Formula & Space group & Case & Method & Result & measured \\
\hline
Cu3BiS4 & Pmn21 & (010) surface, 13.0 Å film & HSE & workfunction 5.13 eV & - \\
Cu$_2$GeSeTe$_2$ & Cm, no. 8 & Zn substituting for Cu (ZnCu), sublattice concentration 1/12 & r²SCAN & unit-cell parameter a 7.103 Å; lattice parameter b 12.43 Å; unit-cell parameter c 6.887 Å; mean distance between the dopant and its 4 nearest neighbours 2.606 Å; change in average atomic volume 1.218 % & - \\
Na2ThAs2 & P-3m1 & neutral Na vacancy, 45-atom cell, from the pure elements & GGA-PBEsol & formation energy 1.69 eV & - \\
K2Li2TiSe4 & C222 & - & r2SCANh & strong-absorption onset (α = 10 μm⁻¹) 3.392 eV; R at 589 nm 14.71 %; optical constant n at 589 nm 2.244; k (589 nm) 0.000; optical constant n at 193 nm 1.915; k (193 nm) 1.008 & - \\
Y2ScAu & Imm2 & (010) surface, 10.2 Å film & GGA-PBEsol & workfunction 3.46 eV & - \\
RbZn2BO3Br2 & R32 & Ga substituting for Zn, 1 in 8 & HSE & calculated width of the largest electronic gap close to E$_F$ 2.997 eV; calculated HOMO-LUMO energy gap ΔE$_{HL}$ 1.323 eV; net magnetic moment of the simulation cell (spin only) 1 μ_B & undoped RbZn2BO3Br2 (R32): optical gap 5.79 eV (UV absorption edge) \\
In$_2$Ga$_3$P$_3$S$_3$ & Pm, no. 6 & neutral Ga vacancy (VGa) (next to 3 P and 1 S), 33-site supercell & HSE & calculated HOMO-LUMO energy gap ΔE$_{HL}$ 0.000 eV & - \\
AlB2-type TiB$_2$ & - & Ru substituting for Ti (RuTi), sublattice concentration 1/8 & HSE & substitutional energy 3.78 eV & - \\
CaPdZn$_{11}$ & P$\bar{1}$, no. 2 & Cu substituting for Zn (CuZn) (next to 1 Ca, 1 Pd and 12 Zn), sublattice concentration 1/22 & r²SCAN & near-Fermi-level density of states (DOS, window half-width ≈ 0.4 eV) 0.318 states/eV per atom & - \\
Cs$_2$PdHgCl$_6$ & I4/mmm, no. 139 & Ba substituting for Cs (BaCs), sublattice concentration 1/6 & r²SCAN & calculated width of the largest electronic gap close to E$_F$ 0.908 eV; calculated HOMO-LUMO energy gap ΔE$_{HL}$ 0.000 eV & - \\
Zr3Fe2Cu2P4 & P-3m1 & - & vdW-DF-cx & near-Fermi-level density of states (DOS, window half-width ≈ 0.4 eV) 0.494 states/eV per atom & - \\
MgCd$_4$Se$_5$ & I$\bar{4}$, no. 82 & - & r²SCAN & unit-cell parameter a 9.635 Å; unit-cell parameter c 6.096 Å & - \\